Calculated properties

Formula; Symmetry; Case; Functional; Remark; Result; measured
SiC; P-3m1; -; HSE06 hybrid DFT; -; calculated VBM–CBM gap 1.25 eV; SiC (hexagonal, P63mc): band gap 2.99 eV (indirect)
CuZr2N3; R-3m, #166; -; r2SCANh; -; net magnetic moment μ 0.00 μB/atom; -
CuSc2AsS2; R3m, #160; -; HSEsol; -; "calculated minimum direct band gap 1.73 eV; mass per unit volume 4.37 g cm⁻³; ΔE vs. competing phases 40 meV per atom"; -
chalcopyrite CuGaS2; I-42d; (110) surface; r2SCAN meta-GGA; -; valence band maximum below the vacuum level 5.49 eV; -
ordered In0.8Al0.2N; Cmc2_1, #36; (510)-oriented surface; r2SCAN+rVV10; -; surface energy γ 1.79 J m-2; -
LiMg4GaSi; P4/mmm, #123; -; r2SCAN meta-GGA; -; mean atomic volume 19.3 Å^3/atom; -
rutile NiF2; P4_2/mnm, #136; -; r2SCAN+U; -; "mass per unit volume 4.81 g cm⁻³; ΔE vs. competing phases -665 meV per atom"; density 4.7 g/cm³ (298 K)
Ga2Al4S9; Cc, #9; -; r2SCAN meta-GGA; -; incompressibility 37 GPa; -
Nd2Zr3O9; P-1, #2; -; HSEsol; 4f levels left out; "calculated minimum direct band gap 5.37 eV; calculated band gap with SOC 5.21 eV"; -
Sm2Zr2O7; Fd-3m; (211) surface; r2SCAN meta-GGA; -; surface energy γ 1.78 J m-2; -
pyrochlore Dy2Sn2O7; -; -; r2SCAN, without spin-orbit coupling, averaged at 300 K; -; ⟨mh*⟩ 1.85 m0; -
MgAgSb; P-43m, #215; -; r2SCAN meta-GGA; -; mean atomic volume 22.4 Å^3/atom; MgAgSb (I-4c2): volume 22.27 Å³/atom (diffraction)
Mg2NiZnGe2; P-4m2; (112) surface, no spin; DFT (PBEsol); -; surface energy γ 1.04 J m-2; -
KGa3Al2SnP6; P6_3mc, #186; (11-20)-oriented surface; r2SCAN meta-GGA; -; work function 4.57 eV; -
Li2VO2F; P6_3/mmc, #194; -; r2SCAN+U; -; net magnetic moment μ 0.00 μB/atom; -
TiVO3; R-3, #148; -; r2SCAN meta-GGA; -; "r2SCAN full-QHA average linear CTE at 300 K 6.2 10⁻⁶/K; percentage of the positive CTE contribution offset by negative-Grüneisen modes at 300 K (r2SCAN) 0.00 %; lattice heat conductivity over linear thermal expansivity (λ_lat/α) at 300 K with the r2SCAN functional 2.45 MW/m"; -